Formula & Space group & System & Functional & Remark & Result & observed \\
\hline
Ni2Pt2Pd3Mn3 & No. 99 & - & DFT-PBEsol & - & spin polarization near E_F -3.00 %; max. atomic spin moment m_s 3.769 Bohr magnetons & - \\
Zn2Cd3MgS6 & No. 156 & (11-20) biaxial strain, ε = -2% & DFT-r2SCAN & - & volume per atom 22.6 Å³/atom & - \\
Ta3MoN2 & P3m1 & +1.5% biaxial strain in the (0001) plane & DFT-HSE06 & - & electronic density of states near the Fermi level (within about 0.2 eV) 0.413 states/eV per atom; strain energy 5.612 meV/atom; average in-plane normal stress (+ tensile, − compressive) 5.194 GPa & - \\
FeSe & No. 194 & - & TM & not the ground state & net magnetic moment μ 1.41 μB per atom & - \\
LaSb & No. 123 & - & DFT-r2SCAN & - & formation enthalpy -1.21 eV per atom & LaSb (Fm-3m): formation enthalpy = -261.1 kJ/mol (300 K, direct-reaction isoperibol calorimetry) \\
MnRbCs2O4 & No. 44 & up-up-down spin configuration & LDA+U & - & max. atomic spin moment m_s 1.826 Bohr magnetons; ΔE vs. the calculation with initially parallel spins 0.685 meV per Mn atom & - \\
SnLi2GeS4 & No. 8 & (100) biaxial strain, ε = -1% & LAK & - & strain energy 1.226 meV/atom; average in-plane normal stress (+ tensile, − compressive) -0.861 GPa & - \\
Cr2FeNaO8 & No. 12 & - & DFT-PBEsol & - & max. atomic spin moment m_s 3.829 Bohr magnetons & - \\
AlB4As3P2 & Fmm2 & - & GFN1-xTB (tight binding) & doubtful: it relaxed to a cell whose proportions differ from the given one's by over 8% & volume per atom 18.2 Å³/atom & - \\
Heusler GaFe2Ti & - & - & DFT-PBEsol & doubtful: the cell is unstable against strain in DFT & modulus of rigidity (Hill average) 111.0 GPa; Young's modulus (Voigt–Reuss–Hill average) 283.5 GPa; elastic stiffness c11 325.4 GPa; elastic stiffness c12 154.1 GPa; elastic stiffness c44 132.1 GPa; Poisson's ratio ν_H in the Hill approximation 0.276 & - \\
wurtsalt ZrZnN2 & - & - & DFT-PBEsol & doubtful & conduction-band effective mass 1.53 m0 & - \\
BaSr2ZnTe4 & P2/m & - & DFT-HSE06 & - & calculated band gap E_g 1.22 eV & - \\
AlCsSe2 & No. 15 & - & SevenNet-l3i5+D3(BJ) (machine-learned potential) & - & lowest zone-center optical phonon frequency (negative if imaginary) 29.68 cm^-1 & - \\
Ag4Pd3Mn & No. 71 & AFM, alternating (001) planes & DFT-r2SCAN & - & calculated band gap E_g 0.00 eV & - \\
HgMgSe2 & No. 8 & - & DFT-PBEsol & - & calculated band gap E_g 0.21 eV & - \\
CaSrSb4O8 & No. 8 & - & r²SCAN+D3(BJ) & - & volume per atom 17.1 Å³/atom & - \\
Sr3RuFe2S9 & P-3m1 & - & DFT-PBEsol & - & volume per atom 19.6 Å³/atom & - \\
TiAg3F7 & No. 8 & - & B3LYP & - & calculated smallest valence-to-conduction band gap at the same k-point 3.457 eV & - \\
ZnMoSe4 & P2/c & - & DFT-PBEsol & - & electronic density of states near the Fermi level (within about 0.4 eV) 0.505 states/eV per atom & - \\
In2PAs & P-3m1 & - & PBEsol+D3(BJ) & doubtful: it includes the strain energy of another functional's geometry & formation enthalpy 0.02 eV per atom & - \\
ScCoC & P42/mmc & spins ferromagnetic & DFT-PBEsol & - & volume per atom 12.5 Å³/atom & - \\
NbMoAl6 & P4/mmm & - & HSEsol & - & electronic density of states near the Fermi level (within about 0.2 eV) 0.316 states/eV per atom & - \\
GaCsTe2 & No. 40 & - & DFT-HSE06 & - & conduction-band effective mass 0.74 m0 & - \\
Sn4NiPd2 & No. 166 & - & DFT-r2SCAN & doubtful: the k-mesh, or the interpolation on it, may be too coarse & unit-cell parameter c 27.67 Å; shortest Pd–neighbor distance in the first coordination shell 2.598 Å; maximum first-shell bond length around palladium 2.930 Å & - \\
Cd4Fe5Mn & No. 123 & - & DFT-HSE06 & - & net magnetic moment μ 1.70 μB per atom & - \\
full-Heusler ZrCo2Ga & Fm-3m & -1% biaxial strain in the (001) plane & DFT (LDA) & - & net magnetic moment μ 0.16 μB per atom & - \\
NbScCa2O6 & No. 123 & - & DFT-PBEsol & - & formation enthalpy -3.09 eV per atom & - \\
Zn5HgSe4Te2 & No. 157 & - & r²SCANh & - & calculated smallest valence-to-conduction band gap at the same k-point 1.482 eV & - \\
CuIn4ScO8 & F-43m & on the lattice of CuIn4AlO8 & DFT-r2SCAN & doubtful: the average over energy may be far from the value at the Fermi level itself, and can even change the other way & electronic density of states near the Fermi level (within about 0.4 eV) 0.500 states/eV per atom & - \\
GaAlNAs & No. 25 & - & DFT (LDA) & - & electronic density of states near the Fermi level (within about 0.4 eV) 0.140 states/eV per atom & - \\
Mn5B2Si & I4/mcm & - & DFT-PBEsol & - & volume per atom 9.6 Å³/atom & - \\
RuGd3O7 & No. 63 & biaxially strained by -2.25% in the (010) plane, cell otherwise fixed & DFT-PBEsol & - & max. atomic spin moment m_s 6.793 Bohr magnetons; strain energy 19.12 meV/atom; average in-plane normal stress (+ tensile, − compressive) -10.62 GPa & - \\